DFT results

MACE-MPA-0 (machine-learned potential) predicts that trigonal Ga2NAs (No. 156) has a bulk modulus K of 78 GPa. PBEsol gives cubic ordered SrTe0.75Se0.25 (No. 221) (on the lattice of Ca4Te3Se) a bulk modulus K of 68 GPa. MACE-MPA-0 (machine-learned potential) gives SnGe7Pb4 (Cm) a bulk modulus K of 37 GPa. PET-OMat-S (machine-learned potential) predicts that trigonal ZnMn3Te4 (No. 164) has a bulk modulus K of 39 GPa. LDA predicts that In2GaSb3 (I-4m2) has a bulk modulus K of 49 GPa. WC gives WC-type VN (P-6m2) a bulk modulus K of 360 GPa. In experiments on VN (Fm-3m), the bulk modulus is 268 GPa (single crystal, film, Voigt-Reuss-Hill average of measured single-crystal elastic constants). PET-MAD-S 1.6 (machine-learned potential) gives CuAl3 (Pm-3m) a bulk modulus K of 100 GPa. MACE-MPA-0 (machine-learned potential) predicts that HfGeO4 (P2/c) has a bulk modulus K of 162 GPa. As measured, HfGeO4 (I41/a) has a bulk modulus of 242 GPa. PBEsol gives cubic SrGa3 (No. 221) a bulk modulus K of 45 GPa. PBE gives Heusler NbRu2Al a bulk modulus K of 231 GPa. PBEsol gives cubic diamond (C) a bulk modulus K of 451 GPa. Experimentally, it has a bulk modulus of 443 GPa (diamond, polycrystal, CVD diamond). PBE gives tetragonal ordered Cd0.5Zn0.5Te (No. 115) a bulk modulus K of 39 GPa.